PBE+U gives KLaV<sub>2</sub>O<sub>7</sub> (potassium lanthanum vanadium oxide) [P4/mmm] a V/N of 13.6 A^3/atom. vdW-DF-cx gives Pb<sub>3</sub>GeO<sub>4</sub> [Cm] (at a pressure of 3 GPa) an effective mass of electrons of 0.25 m0. PBE+U predicts that Sr3WV2O9 [P63/mmc] has a maximum atom-resolved spin moment of 1.820 μ_B. DFT-r2SCAN gives Ru<sub>2</sub>MoSi<sub>6</sub> (ruthenium molybdenum silicide) [I4/mmm] a mass density of 6.553 g/cc, an average nearest-neighbour interatomic distance of 2.494 Å, a length of lattice vector a of 3.225 Å, a cell parameter along the c axis of 22.74 Å and an average distance from the Ru site to its 10 nearest neighbors of 2.574 Å. r2SCAN+D3(BJ) predicts that ScB<sub>2</sub>N<sub>3</sub> [R32] has a ΔE<sub>f</sub> of -0.97 eV/atom. DFT-r2SCAN predicts that Sc<sub>3</sub>GaAl<sub>2</sub>N<sub>6</sub> (scandium gallium aluminum nitride) [Cm] (using the Sc<sub>3</sub>InAl<sub>2</sub>N<sub>6</sub> cell parameters) has an effective mass of electrons of 0.27 m0. DFT-r2SCAN gives InMnO<sub>3</sub> (indium manganese oxide) [P6<sub>3</sub>/mmc] (opposite spins on successive (0001) layers) (remark: doubtful: it includes the strain energy of another functional's geometry) an energy referenced to the solution from a ferromagnetic initial guess of 7.06 meV per Mn atom. DFT (LDA) gives Al<sub>2</sub>PCl [R-3m] a theoretical E<sub>gap</sub> of 0.00 eV. DFT (LDA) predicts that LaAlTe<sub>3</sub> (lanthanum aluminum telluride) [P3m1] has an effective mass of electrons of 0.17 m0. DFT-PBEsol gives ordered Hf<sub>0.75</sub>Zr<sub>0.25</sub>O<sub>2</sub> [P-4m2] ((100) plane strained biaxially by +0.8%) a cell parameter along the c axis of 10.39 Å, a mass density of 9.446 g/cc, an average nearest-neighbour interatomic distance of 2.069 Å, a shortest Zr–neighbor distance in the first coordination shell of 2.065 Å, a distance from Zr to its farthest first-shell neighbor of 2.079 Å and a (100) out-of-plane strain of -0.614 %. GLLB-SC gives ordered Ge<sub>0.5</sub>Si<sub>0.5</sub>O<sub>2</sub> [P2<sub>1</sub>/c] (+2% uniaxial deformation along [001], cell otherwise fixed) a theoretical lowest direct bandgap of 4.560 eV. DFT (LDA) gives Si2N2O [Cmc21] (+2.4% uniaxial strain along [100]) (remark: without LO-TO splitting) a highest optical phonon frequency at Γ of 1043 cm-1. Experimentally, InS (Pnnm) has a volume of 23.29 Å³/atom (diffraction). DFT-r2SCAN gives indium(II) sulfide (InS) [F-43m] a V/N of 30.5 A^3/atom. TPSS predicts that Zr<sub>2</sub>CTe [P6<sub>3</sub>/mmc] (remark: doubtful: it includes the strain energy of another functional's geometry) has a ΔE<sub>f</sub> of -1.06 eV/atom. Experiment gives K2PtBr6 (Fm-3m) a formation enthalpy of -1040 kJ/mol (single crystal, 298 K). PET-OMat-S (machine-learned potential) predicts that vacancy-ordered double perovskite potassium bromoplatinate [Fm-3m] has a ΔE<sub>f</sub> of -1.14 eV/atom. DFT-PBEsol gives Hf2Zr2NbN5 [R-3m] a ΔE<sub>f</sub> of -1.82 eV/atom.